First-principles data

DFT (r2SCAN) run on CRb (No. 62) finished: calculated minimum direct band gap = 3.980 eV
PET-OMat-S (machine-learned potential) run on AlCoCr2Y2 (No. 12) finished: formation energy per atom = -0.01 eV per atom
GAM run on Ce4TeSe3Cl4 (I4mm) finished: magnetic moment per atom = 0.33 μB per atom
hybrid DFT (HSE06) run on ordered CdS0.25Te0.75 (No. 31), substitutional antimony on the cadmium site (site 3 of 3), substituted fraction x = 1/16 finished: lattice parameter a = 9.144 Å, b-axis lattice constant = 7.797 Å, c-axis lattice parameter = 7.432 Å, average distance from the dopant site to its 4 nearest neighbors = 3.016 Å, relative change in volume per atom = 1.553 %
hybrid DFT (HSE06) run on ordered Ni3Zn0.5Cd0.5O7 (No. 146) finished: formation energy per atom = -0.80 eV per atom
DFT (PBEsol) run on Ir3Zn7 (No. 12), (100)-oriented surface, 20.0 Å slab finished: surface energy per unit area = 1.96 J/m^2
N12 run on AsCsCu (No. 12) (remark: doubtful: it includes the strain energy of another functional's geometry) finished: formation energy per atom = -0.18 eV per atom
DD-r²SCANH run on chalcopyrite-type CuN2P, substitutional hafnium on the copper site, substituted fraction x = 1/10 (remark: doubtful: the run may have ended in a false, metastable or unconverged electronic or spin state) finished: calculated largest eigenvalue gap in the neighborhood of the Fermi level = 1.823 eV, calculated ε(lowest unoccupied) − ε(highest occupied) = 0.000 eV, total magnetic moment per cell = 3 Bohr magnetons, maximum spin magnetic moment on a single atom = 0.688 Bohr magnetons
DFT (PBEsol) run on CoFe2Ni3 (No. 65), neutral carbon interstitial, relative to the pure elements, supercell of 36 atoms finished: E_f = 0.64 eV
hybrid DFT (HSE06) run on KNaSe2Zn (No. 15), (001)-oriented surface, 8.1 Å slab finished: average distance from each atom to its closest neighbor = 2.668 Å, separation of the film's two opposite outermost atomic planes = 6.544 Å, shortest interatomic contact = 2.307 Å
DFT (PBEsol) run on Cd2Zn3S2Te3 (R3m) (remark: without LO-TO splitting) finished: maximum zone-center phonon frequency (no LO-TO splitting) = 311 cm^-1
r²SCAN+rVV10 run on tetragonal rutile O2V, substitutional lead on the vanadium site, substituted fraction x = 1/8 finished: substitution energy E_sub = 5.56 eV
r²SCAN+SOC run on Rh2TaZn (No. 139), substitutional gallium on the zinc site, substituted fraction x = 1/8 (remark: doubtful: it includes the strain energy of another functional's geometry) finished: substitution energy E_sub = -0.33 eV
DFT (r2SCAN) run on HgPd (No. 198), (001)-oriented surface, 5.2 Å slab (remark: doubtful) finished: near-Fermi-level density of states (DOS, window half-width ≈ 0.2 eV) = 0.353 states/eV per atom
DFT (LDA) run on Co2FeGa (No. 225) finished: near-Fermi-level density of states (DOS, window half-width ≈ 0.4 eV) = 0.694 states/eV per atom, DOS spin polarization near EF = -35.01 %, maximum spin magnetic moment on a single atom = 2.579 Bohr magnetons
MACE-MPA-0 (machine-learned potential) run on NbRh8 (No. 139) finished: bulk modulus B0 = 268 GPa
DFT (PBEsol) run on Hf5Ge3 (P63/mcm), In substituting for Hf (8-fold site), 1 in 20 finished: near-Fermi-level density of states (DOS, window half-width ≈ 0.4 eV) = 0.541 states/eV per atom
GFN1-xTB (tight binding) run on C (No. 227) finished: Hill-averaged shear modulus GH = 508.3 GPa, modulus of elasticity (Hill average) = 1156 GPa, elastic stiffness constant C11 = 1068 GPa, elastic stiffness constant C12 = 261.2 GPa, elastic stiffness constant C44 = 593.3 GPa, polycrystalline Poisson's ratio ν (Hill average) = 0.137 [lab value: shear modulus 535.7 GPa (diamond), Young's modulus 1000 GPa (diamond, type IIa), C11 1076.4 GPa (cubic, 298 K), C12 126.6 GPa (295 K, resonant ultrasound spectroscopy), C44 550 GPa (diamond), Poisson's ratio 0.07 (diamond, CVD)]
DFT (LDA) run on Li3Ge (Immm) finished: near-Fermi-level density of states (DOS, window half-width ≈ 0.4 eV) = 0.314 states/eV per atom
hybrid DFT (HSE06) run on Pd3Se2 (No. 63), (100)-oriented surface, 7.1 Å slab (remark: doubtful: it includes the strain energy of another functional's geometry) finished: surface energy per unit area = 0.50 J/m^2
DFT (r2SCAN) run on Ba2Ge4InPt2Sn (No. 99) finished: mass density = 8.405 g/cm^3, average distance from each atom to its closest neighbor = 2.773 Å, mean interatomic distance between tin and its 5 nearest neighbouring atoms = 2.817 Å
r²SCAN+D3(BJ) run on BaSb2O4 (C2/m) (remark: doubtful: this method may have relaxed the cell to another structure than the given one) finished: effective mass of electrons = 1.26 m0
DFT (r2SCAN) run on O2Sn (No. 164), freestanding sheet, 1L finished: ionization potential (IP) = 8.77 eV [lab value: O2Sn (P42/mnm): ionisation energy 8.6 eV]
DFT (r2SCAN) run on CaMgSn (P4/nmm), Bi substituting for Sn, 1 in 8 finished: lattice parameter a = 4.630 Å, c-axis lattice parameter = 7.736 Å, average distance from the dopant site to its 9 nearest neighbors = 3.247 Å, relative change in volume per atom = 0.604 %